GGA-PBEsol run on BaPb2O3 (C2/c), at 2 GPa finished: volume = 20.3 Å³ per atom
HSE06 run on HgAlNO (Pmma) finished: volume = 15.9 Å³ per atom
GGA-PBEsol run on ThCu2P2 (P-3m1) finished: volume = 17.5 Å³ per atom [expt.: volume 18.18 Å³/atom (diffraction)]
r²SCAN+D3(BJ) run on C6H12AgN2O8 (P-1), -1.2% biaxial strain in the (001) plane finished: volume = 9.0 Å³ per atom
SevenNet-l3i5 (machine-learned potential) run on Ge4SSe2Te (P2/m) finished: volume = 23.3 Å³ per atom
r²SCAN run on B2 PdCu finished: volume = 13.3 Å³ per atom [expt.: volume 13.34 Å³/atom (diffraction)]
r²SCAN run on GdBi2O4Cl (P4/mmm) finished: volume = 17.0 Å³ per atom [expt.: volume 16.75 Å³/atom (diffraction)]
PET-OMat-S (machine-learned potential) run on Pb3Sn2SeTe4 (Cm) finished: volume = 33.3 Å³ per atom